Simulation summary

Crystal, Symmetry, Case, Functional, Remark, Result, lab value
Hf2Zr2O, P-3m1, -, HISS, -, frequency of the lowest Γ-point optical mode (negative values denote imaginary frequencies) 70.09 cm⁻¹, -
ZnHfO3, R3c, -, DFT-PBEsol, -, second-order elastic constant C13 121.5 GPa; second-order elastic constant C33 247.9 GPa; second-order elastic constant C44 76.49 GPa; Poisson's ratio ν_H in the Hill approximation 0.314; longitudinal wave speed c_L in a polycrystal 5.780 km/s; S-wave velocity of the polycrystalline material 3.012 km/s, -
tetragonal Al₂BiInP₂, "I-4m2, #119", using the InAl₂P₂Sb cell parameters, CAM-B3LYP, -, calculated energy gap 4.0 eV, -
monoclinic Al₂As₄Sr₃, "C2/c, #15", -, DFT-r2SCAN, -, average volume per atom 27 Å^3/atom, -
hexagonal BiPSc₂, "P6₃/mmc, #194", -, DFT-r2SCAN, -, length of lattice vector a 3.925 Å; unit-cell parameter c 13.57 Å; crystal density 6.052 g/cm^3; avg. NN distance r_NN 2.758 Å; minimum first-shell distance around Bi 3.000 Å; distance from Bi to its farthest first-shell neighbor 3.000 Å, -
monoclinic CdO₈Sn₃Zn, "Cm, #8", -, AM05, -, average volume per atom 13 Å^3/atom, -
ScAgTe2, P-421m, -, DFT (LDA), -, formation energy per atom -0.8 eV atom⁻¹, -
Ba2CaCl6, P-62m, on the lattice of Ba2SrCl6, DFT (LDA), -, calculated minimum direct energy gap 4.026 eV, -
tetragonal FeGa₅La, "P4/mmm, #123", -, MACE-MPA-0 (machine-learned potential), not the ground state; without LO-TO splitting, top zone-centre optical mode 236 cm⁻¹, -
SrCaAl4O8, F-43m, -, rigid-ion Morse (force field), -, Hill shear modulus 17.42 GPa; modulus of elasticity (Hill average) 50.57 GPa; second-order elastic constant C11 177.5 GPa; second-order elastic constant C12 171.5 GPa; second-order elastic constant C44 44.63 GPa; Poisson's ratio ν_H in the Hill approximation 0.451, -
Mg5Se2Te3, I-4m2, "+1.6% uniaxial strain along [001], other dimensions held", DFT-HSE06, -, calculated minimum direct energy gap 2.949 eV, -
orthorhombic ordered Ga₀.₈Al₀.₂P₀.₈Sb₀.₂, "Imm2, #44", -, DFT-HSE06, -, average volume per atom 22 Å^3/atom, -
orthorhombic ordered In₀.₅Al₀.₅P₀.₅As₀.₅, "Pmm2, #25", "-3.6% biaxial strain parallel to (010), zero out-of-plane strain", DFT-PBEsol, -, E_strained − E_unstrained 34.45 meV per atom; average in-plane stress (σ_xx + σ_yy)/2 (tensile > 0) -6.831 GPa, -
tetragonal EuInZn₃, "I4mm, #107", -, DFT-r2SCAN, -, mean density of states in a window of roughly ±0.2 eV centred on E_F 1.006 states/eV per atom; spin polarization near the Fermi level 56.33 %; Hill shear modulus 19.74 GPa; modulus of elasticity (Hill average) 53.14 GPa; second-order elastic constant C11 94.37 GPa; second-order elastic constant C12 26.80 GPa, -
rock-salt OSr, -, -, DFT-HSE06, doubtful: it includes the strain energy of another functional's geometry, formation energy per atom -2.8 eV atom⁻¹, formation enthalpy -141.1 kcal/mol (298 K)
monoclinic Al₅Ni₂Ru₃, "P2/m, #10", -, MACE-MPA-0 (machine-learned potential), without LO-TO splitting, top zone-centre optical mode 386 cm⁻¹, -
gamma-NOTa, -, "(100) biaxial strain, ε = +2.4%", DFT-HSE06, -, calculated minimum direct energy gap 3.340 eV, "unstrained NOTa (C2/m): smallest direct gap 2.59 eV (powder, optical)"
Sr2RuH6, Fm-3m, -, DFT-r2SCAN, -, length of lattice vector a 7.591 Å; crystal density 4.287 g/cm^3; avg. NN distance r_NN 1.933 Å; average distance from Sr to its 12 nearest neighbors 2.690 Å, "a = 7.6 Å (fluorite-type metal lattice, X-ray powder diffraction), density 4.25 g/cm³ (fluorite-type metal lattice)"
orthorhombic CHf₂NTa₂, "Cmmm, #65", -, DFT-r2SCAN, -, crystal density 14.02 g/cm^3; avg. NN distance r_NN 2.170 Å; length of lattice vector a 7.175 Å; cell length b 7.662 Å; unit-cell parameter c 3.210 Å; average Ta-site bond length (3 nearest neighbors) 2.155 Å, -
tetragonal C₂CuK, "P4₂/mmc, #131", -, DFT-HSE06, -, calculated minimum direct energy gap 3.261 eV, -
Ba8Sb3As, Amm2, -, rVV10, doubtful: it includes the strain energy of another functional's geometry, excess enthalpy over a mechanical mixture of I4/mmm Ba₂As and I4/mmm Ba₂Sb 6.483 meV per atom, -
tetragonal ordered Sn₀.₁Ge₀.₉, "I-4m2, #119", -, HISS, doubtful, calculated energy gap 0.8 eV, "Sn0.1Ge0.9 (alloy, Fd-3m): smallest direct gap 0.53 eV (film, 59 nm, 82 K, photovoltage spectroscopy)"
Nb4TiMo, P-3m1, -, AM05, -, mean density of states in a window of roughly ±0.2 eV centred on E_F 1.314 states/eV per atom, -
Zn2SnSiSbP3, P1, -, DFT-PBEsol, doubtful, low-frequency dielectric constant 16, -